DFT results

| Compound | Space group | Theory | Result | measured |
|---|---|---|---|---|
| orthorhombic yttrium aluminum gallium nitride YAl3Ga2N6 | Pmm2, #25 | DFT-PBE | density ρ 5.385 g/cm³; average nearest-neighbor distance 2.049 Å; cell length a 3.032 Å; b-axis length 4.328 Å; lattice parameter c 9.244 Å; average distance from Al to its 6 nearest neighbors 2.106 Å | - |
| orthorhombic Cu6SbAsSe8 | Amm2, #38 | DFT (r2SCAN) | density ρ 5.697 g/cm³; average nearest-neighbor distance 2.408 Å; cell length a 7.931 Å; b-axis length 7.943 Å; lattice parameter c 11.20 Å; average distance from Sb to its 4 nearest neighbors 2.589 Å | - |
| cubic TaTi intermetallic | Pm-3m, #221 | DFT-PBE | density ρ 10.83 g/cm³; average nearest-neighbor distance 2.835 Å; average distance from Ta to its 8 nearest neighbors 2.835 Å; average distance from Ti to its 8 nearest neighbors 2.835 Å | - |
| orthorhombic ZnSiN2 | Pna21, #33 | DFT-PBE | density ρ 4.780 g/cm³; average nearest-neighbor distance 1.827 Å; cell length a 5.281 Å; b-axis length 6.305 Å; lattice parameter c 5.070 Å; average distance from Zn to its 4 nearest neighbors 2.064 Å | a = 5.246, b = 6.28, c = 5.022 Å (powder XRD, on the paper's own axes) |
| CaCu5-type LaCo5 | P6/mmm, #191 | DFT-PBEsol | density ρ 8.726 g/cm³; average nearest-neighbor distance 2.494 Å; cell length a 4.926 Å; lattice parameter c 3.925 Å; average distance from Co to its 6 nearest neighbors 2.432 Å | density 7.983 g/cm³ (CaCu5 type, X-ray density), a = 5.105, c = 3.966 Å |
| hexagonal Y3LuHf8Zr4 intermetallic | P-6m2, #187 | DFT-PBEsol | density ρ 9.926 g/cm³; average nearest-neighbor distance 3.125 Å; cell length a 6.475 Å; lattice parameter c 10.30 Å; average distance from Lu to its 12 nearest neighbors 3.249 Å; average distance from Y to its 12 nearest neighbors 3.255 Å | - |
| rhombohedral niobium molybdenum oxide Nb3MoO6 | R3, #146 | DFT-PBEsol | density ρ 7.043 g/cm³; average nearest-neighbor distance 2.082 Å; cell length a 4.851 Å; lattice parameter c 16.33 Å; average distance from Nb to its 6 nearest neighbors 2.112 Å | - |
| V2WTa3C6 | P-6 | DFT-PBEsol | density ρ 11.50 g/cm³; average nearest-neighbor distance 2.078 Å; cell length a 5.107 Å; lattice parameter c 5.760 Å; average distance from V to its 6 nearest neighbors 2.058 Å; average distance from W to its 6 nearest neighbors 2.146 Å | - |
| monoclinic Ge2BiSb3Te4Se4 | Cm, #8 | DFT-PBEsol | density ρ 6.306 g/cm³; average nearest-neighbor distance 2.721 Å; cell length a 12.98 Å; b-axis length 5.826 Å; lattice parameter c 11.89 Å; cell angle beta (conventional cell) 115.1 degrees | - |
| rhombohedral indium gallium aluminum sulfide In2GaAlS6 | R3, #146 | DFT (r2SCAN) | density ρ 4.340 g/cm³; average nearest-neighbor distance 2.421 Å; cell length a 6.354 Å; lattice parameter c 17.03 Å; average distance from Ga to its 6 nearest neighbors 2.506 Å; average distance from In to its 6 nearest neighbors 2.616 Å | - |
| monoclinic Y2Re4Si2BC | C2/m, #12 | DFT-PBEsol | density ρ 10.63 g/cm³; average nearest-neighbor distance 2.220 Å; cell length a 10.89 Å; b-axis length 3.960 Å; lattice parameter c 7.260 Å; cell angle beta (conventional cell) 90.84 degrees | - |
| orthorhombic lanthanum yttrium tantalum oxide LaY2TaO7 | Cmcm, #63 | DFT (r2SCAN) | density ρ 6.721 g/cm³; average nearest-neighbor distance 2.100 Å; cell length a 10.65 Å; b-axis length 7.451 Å; lattice parameter c 7.595 Å; average distance from La to its 4 nearest neighbors 2.425 Å | - |
| monoclinic tungsten platinum nickel silicide W2Pt4NiSi5 | Pm, #6 | DFT (r2SCAN) | density ρ 12.70 g/cm³; average nearest-neighbor distance 2.427 Å; cell length a 5.488 Å; b-axis length 3.427 Å; lattice parameter c 9.372 Å; cell angle beta (conventional cell) 91.82 degrees | - |
| monoclinic InGaBAl3P6 | Cm, #8 | DFT-PBEsol | density ρ 3.286 g/cm³; average nearest-neighbor distance 2.247 Å; cell length a 14.23 Å; b-axis length 3.775 Å; lattice parameter c 9.018 Å; cell angle beta (conventional cell) 105.5 degrees | - |
| cubic NbV3 intermetallic | Fm-3m, #225 | DFT-PBE | density ρ 6.958 g/cm³; average nearest-neighbor distance 2.670 Å; cell length a 6.167 Å; average distance from V to its 8 nearest neighbors 2.670 Å; average distance from Nb to its 8 nearest neighbors 2.670 Å | - |
| rhombohedral indium gallium oxide InGaO3 | R3c, #161 | DFT-PBEsol | density ρ 7.002 g/cm³; average nearest-neighbor distance 1.978 Å; cell length a 5.262 Å; lattice parameter c 13.80 Å; average distance from In to its 6 nearest neighbors 2.182 Å | - |
| monoclinic HfZr7C6N2 | C2/m, #12 | DFT (r2SCAN) | density ρ 7.462 g/cm³; average nearest-neighbor distance 2.316 Å; cell length a 11.44 Å; b-axis length 6.610 Å; lattice parameter c 5.723 Å; cell angle beta (conventional cell) 109.4 degrees | - |
| orthorhombic tantalum titanium niobium oxide TaTi2NbO8 | Pmmm, #47 | DFT (r2SCAN) | density ρ 6.138 g/cm³; average nearest-neighbor distance 1.997 Å; cell length a 3.019 Å; b-axis length 6.614 Å; lattice parameter c 6.740 Å; average distance from Nb to its 6 nearest neighbors 2.033 Å | - |
| orthorhombic Ti4SnGeO12 | C222, #21 | DFT-PBEsol | density ρ 2.678 g/cm³; average nearest-neighbor distance 1.792 Å; cell length a 5.705 Å; b-axis length 9.902 Å; lattice parameter c 12.62 Å; average distance from Sn to its 4 nearest neighbors 1.933 Å | - |
| orthorhombic Zn2SeO | Cmmm, #65 | DFT-PBE | density ρ 5.165 g/cm³; average nearest-neighbor distance 2.132 Å; cell length a 8.242 Å; b-axis length 9.625 Å; lattice parameter c 3.659 Å; average distance from O to its 4 nearest neighbors 2.046 Å | - |
| Na8SeS3 | Pm-3m | DFT-PBEsol | density ρ 2.113 g/cm³; average nearest-neighbor distance 2.832 Å; cell length a 6.560 Å; average distance from S to its 8 nearest neighbors 2.827 Å; average distance from Se to its 8 nearest neighbors 2.881 Å | - |
| Mo2WS6 | Cm | PBE+D3(BJ) | density ρ 6.080 g/cm³; average nearest-neighbor distance 2.401 Å; cell length a 5.464 Å; b-axis length 9.465 Å; lattice parameter c 6.271 Å; cell angle beta (conventional cell) 106.9 degrees | - |
| cubic ordered Sn0.125Si0.375Ge0.5 | P-43m, #215 | DFT-PBE | density ρ 4.314 g/cm³; average nearest-neighbor distance 2.472 Å; cell length a 5.748 Å; average distance from Si to its 4 nearest neighbors 2.453 Å; average distance from Sn to its 4 nearest neighbors 2.604 Å | - |
| hexagonal Ti3Co3Si2Ge | P-6, #174 | DFT-PBE | density ρ 6.269 g/cm³; average nearest-neighbor distance 2.421 Å; cell length a 6.093 Å; lattice parameter c 3.701 Å; average distance from Ge to its 9 nearest neighbors 2.543 Å; average distance from Si to its 9 nearest neighbors 2.466 Å | - |
| monoclinic TaNbAs2SbP | Cm, #8 | DFT-PBEsol | density ρ 8.676 g/cm³; average nearest-neighbor distance 2.620 Å; cell length a 9.454 Å; b-axis length 3.387 Å; lattice parameter c 13.91 Å; cell angle beta (conventional cell) 97.84 degrees | - |
| cubic aluminum indium gallium antimonide AlInGa6Sb8 | F-43m, #216 | DFT-PBE | density ρ 5.184 g/cm³; average nearest-neighbor distance 2.701 Å; cell length a 12.53 Å; average distance from Al to its 4 nearest neighbors 2.711 Å; average distance from In to its 4 nearest neighbors 2.799 Å | - |
| orthorhombic cobalt magnesium zinc oxide CoMg3ZnO5 | Imm2, #44 | DFT-PBE | density ρ 4.748 g/cm³; average nearest-neighbor distance 2.120 Å; cell length a 3.003 Å; b-axis length 4.265 Å; lattice parameter c 15.14 Å; average distance from Zn to its 6 nearest neighbors 2.149 Å | - |
| monoclinic scandium indium gallium oxide ScInGa2O6 | Cm, #8 | DFT-PBE | density ρ 5.234 g/cm³; average nearest-neighbor distance 1.917 Å; cell length a 13.11 Å; b-axis length 3.232 Å; lattice parameter c 6.056 Å; cell angle beta (conventional cell) 102.2 degrees | - |
| monoclinic Al2InP2As | Cm, #8 | DFT-PBE | density ρ 3.609 g/cm³; average nearest-neighbor distance 2.436 Å; cell length a 21.04 Å; b-axis length 4.043 Å; lattice parameter c 7.014 Å; cell angle beta (conventional cell) 109.4 degrees | - |
| tetragonal lanthanum scandium niobium oxide LaScNb2O8 | I-4, #82 | DFT-PBEsol | density ρ 5.628 g/cm³; average nearest-neighbor distance 1.951 Å; cell length a 5.187 Å; lattice parameter c 10.92 Å; average distance from La to its 8 nearest neighbors 2.427 Å; average distance from Sc to its 8 nearest neighbors 2.271 Å | - |
| orthorhombic aluminum indium nitride AlIn2N3 | Cmc21, #36 | DFT-PBE | density ρ 5.933 g/cm³; average nearest-neighbor distance 1.998 Å; cell length a 10.28 Å; b-axis length 5.918 Å; lattice parameter c 5.496 Å; average distance from In to its 4 nearest neighbors 2.182 Å | - |
| trigonal Si8Ge3C3Sn2 | P3m1, #156 | DFT-PBE | density ρ 3.944 g/cm³; average nearest-neighbor distance 2.202 Å; cell length a 3.723 Å; lattice parameter c 25.12 Å; average distance from Ge to its 4 nearest neighbors 2.322 Å; average distance from C to its 4 nearest neighbors 2.168 Å | - |